Simulation summary

ReMoWS9 [P3m1]
functional: r2SCAN
remark: doubtful
density of states N(E) averaged over approximately E$_{F}$ ± 0.4 eV: 0.457 states/eV per atom

VNaS$_{2}$ [P$\bar{3}$m1, No. 164]
functional: LDA
remark: doubtful: it includes the strain energy of another functional's geometry
energy relative to the R3m phase: -10.81 meV atom⁻¹

AlBN$_{2}$ [P$\bar{4}$m2, No. 115], ε$_{biax}$ = -1% in the (100) plane
functional: PBEsol+D3
elastic strain energy: 3.594 meV atom⁻¹
average of the two in-plane principal stresses (tension taken as positive): -7.159 GPa

MoVNbO$_{8}$ [Cm, No. 8], +2% [001] uniaxial strain, lateral dimensions fixed
functional: r2SCAN
effective mass of electrons: 1.32 m0

ordered Sn$_{0.5}$Si$_{0.5}$O$_{2}$ [I4$_{1}$md, No. 109], ε$_{biax}$ = -1.2% in the (001) plane
functional: r2SCAN+rVV10
hole effective mass (harmonic mean over directions): 1.352 m0

CrTlRbF$_{6}$ [Imma, No. 74]
functional: PBE+U
largest single-site spin moment (m$_{max}$): 2.890 μB

W2MoSi6 [C222], +1% biaxial strain in the (001) plane
functional: PBEsol
lowest ω$_{opt}$(Γ) (< 0 if imaginary): 155.0 cm⁻¹

stannite SnZnCu$_{2}$Se$_{4}$, at a pressure of 8 GPa
functional: r2SCAN
V/N: 21.0 Å^3/atom
lab value: SnZnCu2Se4 (I-42m) at ambient pressure: volume = 22.93 Å³/atom (diffraction)

Cs$_{3}$SbAsI$_{9}$ [P3m1, No. 156]
functional: PBE
effective mass of electrons: 0.30 m0

NiPt [R$\bar{3}$m, No. 166]
functional: optB88-vdW
density of states N(E) averaged over approximately E$_{F}$ ± 0.2 eV: 1.524 states/eV per atom
average v$_{F}$: 3.197 10⁵ m/s
spin polarization near E$_{F}$: -66.60 %
largest single-site spin moment (m$_{max}$): 0.772 μB
lab value: Ni0.5Pt0.5 (alloy, Fm-3m): ordered moment = 0.28 μB (for Ni, magnetic diffuse neutron scattering)

zinc-blende ZnSe, ε$_{biax}$ = +1.5% in the (001) plane
functional: Stillinger-Weber (force field)
lowest ω$_{opt}$(Γ) (< 0 if imaginary): 331.8 cm⁻¹

ordered KBr$_{0.5}$Cl$_{0.5}$ [P4/mmm, No. 123]
functional: PBEsol
enthalpy of formation: -1.87 eV per atom

Mg$_{2}$NCl [R$\bar{3}$m, No. 166], [11$\bar{2}$0]–[1$\bar{1}$00] shear strain: +3%
functional: PBEsol
effective mass of electrons: 0.24 m0

ordered Zr$_{0.75}$Ti$_{0.25}$Ga$_{0.25}$Al$_{0.75}$ [Pm, No. 6]
functional: r2SCAN+D3(BJ)
total DOS at the Fermi energy: 0.649 states/eV per atom

SnPdRhRe [F$\bar{4}$3m, No. 216], at a pressure of 15 GPa
functional: PBE
density of states N(E) averaged over approximately E$_{F}$ ± 0.2 eV: 1.113 states/eV per atom
average v$_{F}$: 2.501 10⁵ m/s

cubic SnSrO$_{3}$, at a pressure of 2.5 GPa
functional: rigid-ion Morse (force field)
V/N: 13.3 Å^3/atom
lab value: SnSrO3 (Pnma) at ambient pressure: volume = 13.13 Å³/atom (diffraction)